PET-OMat-S (machine-learned potential) predicts that orthorhombic Cu3PSb (space group Pmm2) has a lowest optical phonon at the zone centre (negative if imaginary) of 64.81 cm⁻¹.
PET-MAD-S 1.6+D3(BJ) (machine-learned potential) predicts that trigonal InGaSSe (space group P-3m1) (+3.6% biaxial (0001) strain at constant perpendicular cell length) has a lowest optical phonon at the zone centre (negative if imaginary) of 18.86 cm⁻¹.
PBEsol gives orthorhombic VW3 (space group Cmmm) (under biaxial strain of +0.8% in the (010) plane) a lowest optical phonon at the zone centre (negative if imaginary) of 94.41 cm⁻¹.
PBE predicts that orthorhombic SnPb2S3 (space group Immm) (under biaxial strain of +1.5% in the (001) plane) has a lowest optical phonon at the zone centre (negative if imaginary) of -92.02 cm⁻¹.
PBE+D3(BJ) predicts that W2S3Se (space group Pmm2) (+1% uniaxial strain along [001]) has a lowest optical phonon at the zone centre (negative if imaginary) of 27.75 cm⁻¹.
MACE-MPA-0+D3(BJ) (machine-learned potential) predicts that cubic lead titanium oxide (space group Pm-3m) has a lowest optical phonon at the zone centre (negative if imaginary) of -155.0 cm⁻¹.
r2SCAN predicts that rhombohedral scandium(III) oxide (space group R-3c) (uniaxial strain ∥ [1-100]: -1%) has a lowest optical phonon at the zone centre (negative if imaginary) of 208.8 cm⁻¹.
LDA gives tetragonal CsO2 (space group I4/mmm) (-2.4% biaxial strain in the (001) plane) a lowest optical phonon at the zone centre (negative if imaginary) of 177.9 cm⁻¹.
PET-OMat-S (machine-learned potential) gives trigonal CdZnO2 (space group P3m1) a lowest optical phonon at the zone centre (negative if imaginary) of 69.59 cm⁻¹.
PBEsol predicts that trigonal Cs2PdC2 (space group P-3m1) has a lowest optical phonon at the zone centre (negative if imaginary) of 26.11 cm⁻¹, a mean electronic relative permittivity of 5.462 and a long-wavelength refractive index (mean over directions) of 2.337.
EAM (force field) gives TiWAl6 (space group P4/mmm) (-2.4% biaxial strain in the (001) plane) a lowest optical phonon at the zone centre (negative if imaginary) of 88.01 cm⁻¹.
EAM (force field) gives WMo (space group Cmmm) (-2% biaxial strain in the (100) plane) a lowest optical phonon at the zone centre (negative if imaginary) of 157.2 cm⁻¹.
r2SCAN gives rhombohedral anhydrous lithium hydroxide (space group R3m) (-4.5% strain along the [0001] axis, no transverse cell relaxation) a lowest optical phonon at the zone centre (negative if imaginary) of 381.3 cm⁻¹ and a mean electronic relative permittivity of 2.452.
PBEsol gives a nanosheet of H2ZnO2 (both in-plane lattice constants changed by +2%) a lowest optical phonon at the zone centre (negative if imaginary) of 222.0 cm⁻¹.
PBEsol gives monoclinic GeSiN2O (space group P21) (under biaxial strain of -1.5% in the (010) plane) a lowest optical phonon at the zone centre (negative if imaginary) of 159.0 cm⁻¹, a mean electronic relative permittivity of 3.740 and a long-wavelength refractive index (mean over directions) of 1.934.
PBE predicts that orthorhombic InGaPAs (space group Pmm2) (uniaxial strain ∥ [010]: +1.2%) has a lowest optical phonon at the zone centre (negative if imaginary) of 62.98 cm⁻¹.
MACE-MPA-0 (machine-learned potential) gives orthorhombic Fe9AuSn2 (space group Cmmm) a lowest optical phonon at the zone centre (negative if imaginary) of 63.22 cm⁻¹.
PBE gives tetragonal RuNi (space group P4/mmm) a lowest optical phonon at the zone centre (negative if imaginary) of 183.3 cm⁻¹.
As measured, PbZr0.5Ti0.5O3 (alloy, P4mm) has a refractive index of 2.54 (film, ellipsometry at 633 nm). As measured, PbZr0.5Ti0.5O3 (perovskite, P4mm) has an electronic permittivity of 5.64 (film, spectroscopic ellipsometry). PBEsol predicts that tetragonal lead zirconate titanate 50/50 (space group I4mm) (under biaxial strain of +0.75% in the (001) plane) has a lowest optical phonon at the zone centre (negative if imaginary) of -38.58 cm⁻¹, a mean electronic relative permittivity of 6.917, a long-wavelength refractive index (mean over directions) of 2.630 and a birefringence (extraordinary less ordinary index) of -0.047.
PBEsol gives orthorhombic caesium peroxide (space group Immm) (uniaxial strain ∥ [001]: +3%) a lowest optical phonon at the zone centre (negative if imaginary) of 70.34 cm⁻¹, a mean electronic relative permittivity of 3.263 and a long-wavelength refractive index (mean over directions) of 1.806.
r2SCAN gives kappa-Fe3AlC (space group Pm-3m) (remark: doubtful) a lowest optical phonon at the zone centre (negative if imaginary) of 198.9 cm⁻¹.
PET-OMat-S (machine-learned potential) predicts that cubic aluminum monophosphide (space group Pa-3) has a lowest optical phonon at the zone centre (negative if imaginary) of 130.6 cm⁻¹.
PBE+D3(BJ) gives rhombohedral Mg2PI (space group R3m) a lowest optical phonon at the zone centre (negative if imaginary) of 49.50 cm⁻¹.
PBEsol gives hexagonal nickel monotelluride (+1% biaxial (0001) strain at constant perpendicular cell length) a lowest optical phonon at the zone centre (negative if imaginary) of 88.98 cm⁻¹.